DFT results

## intermetallic Ta2NbOs in Fm-3m, (211)-oriented surface
DFT-r2SCAN results
surface energy: 3.16 J/m^2

## Mg7In4 in C2/m
DFT-r2SCAN results
cell volume per atom: 22.6 Å^3/atom

## Co7SnB16O32 in C2
r²SCAN+U results
magnetization M: 0.05 μB per atom

## Li2CuO2 in Immm, (011) surface
DFT-r2SCAN results
r2SCAN-calculated oxygen adsorption energy ΔE_O: 2.87 eV
ΔE_OH* (r2SCAN): 0.24 eV
ΔE(O*) − ΔE(OH*) computed with r2SCAN: 2.63 eV

## RbSH in I4/m
r²SCAN+rVV10 results
calculated band gap E_g: 4.04 eV

## Ge5SbTe7 in Cm
r²SCAN+rVV10 results
calculated band gap E_g: 0.00 eV

## intermetallic Cs2Pd2Hg in R-3m
r²SCAN+rVV10 results
mass per unit volume: 5.50 g/cm³
energy above the convex hull of competing phases: -34 meV/atom
E_coh per atom: 2.43 eV atom⁻¹
D(E_F): 0.35 per eV per atom

## ordered Mg0.75Hg0.25Te in P-43m, (100)-oriented surface
the study of adsorption in HSE06+D4 (starting from r²SCAN's structures) results
HSE06+D4 adsorption energy of oxygen: 0.74 eV
HSE06+D4 adsorption energy of sulfur: 0.37 eV
HSE06+D4 adsorption energy difference (O minus S): 0.38 eV

## intermetallic Ti4MnBi2 in I4/mcm, non-spin-polarized
DFT-r2SCAN results
heat of formation: -0.25 eV atom⁻¹

## Mg2ZnTe3 in Cc
optB86b-vdW results
magnetization M: 0.00 μB per atom

## intermetallic Y3Pd4Ga7 in C2/m, (001)-oriented surface
r²SCAN+rVV10 results
electron work function: 4.14 eV

## lithium calcium ruthenium oxide LiCa3RuO6 in R-3c
DFT-r2SCAN results
maximum on-site magnetic moment: 1.54 μB
saturation magnetization: 0.00 T
energy advantage of parallel spin alignment over the best alternative arrangement: -38 meV per magnetic atom

## Ga2Mg2Se4S in P-3m1, start: r²SCAN, carriers: electrons
G0W0 from r²SCAN results
G₀W₀ conduction-band effective mass in the light-mass direction: 0.15 m_0
G₀W₀ conduction-band effective mass in the heavy-mass direction: 0.32 m_0
assured electron density-of-states effective mass (G0W0): 0.18 m_0
G0W0 Fermi surface complexity factor for electrons: 1
assured n-type complexity factor calculated with G0W0: 1

## silver magnesium indium telluride AgMg2InTe4 in I-42m, (102)-oriented surface
DFT-r2SCAN results
E_ad (intact H2, r2SCAN): -0.09 eV

## Ca2Zn3Ga in Cm
RPBE results
remark: relaxed again to a volume 8% larger than its try's
nitrogen adsorption energy calculated with the RPBE functional: -0.27 eV

## ordered Ba0.75Sr0.25O in Pm-3m, (310)-oriented surface
DFT-r2SCAN results
surface energy: 0.56 J/m^2

## CdCN2 in R-3m
the study of doping limits (r²SCAN+rVV10, against HSE06's band edges) results
n-type doping limit below the conduction band minimum: 0.96 eV
p-type Fermi-level pinning energy above the valence-band maximum: 0.35 eV
max(n-type doping limit below CBM, p-type doping limit above VBM): 0.96 eV

## Tb8Cu3Te16 in P1
r²SCAN+rVV10 results
heat of formation: -1.26 eV atom⁻¹

## langasite-type TaGa3Sr3Si2O14
PBEsol ΔSCF, scaled to measurement results
est. first 4f-to-5d transition energy of Ce(III) in absorption: 3.71 eV

## intermetallic CoIr4 in R-3m, (0001)-oriented surface
RPBE results
remark: on the first side of (0001), next to Ir
dissociative adsorption barrier of gas-phase CO2 (RPBE): 1.097 eV
CO2 dissociation TS energy (RPBE): 1.10 eV
final-state energy E_FS for CO2 dissociation (adjacent fragments, RPBE): -0.21 eV

## ordered ZnSn0.5Ge0.5N2 in I-4
DFT-HSE06 results
heat of formation: -0.10 eV atom⁻¹

## CuHg2BSe4 in I-4
DFT-HSE06 results
calculated band gap E_g: 0.75 eV

## Ba2P2S6 in P21/c
DFT-r2SCAN results
mass per unit volume: 3.32 g/cm³
energy above the convex hull of competing phases: -65 meV/atom
E_coh per atom: 4.23 eV atom⁻¹

## intermetallic ScPdPt6 in P4/mmm
DFT-r2SCAN results
G: 83 GPa
Young's modulus: 224 GPa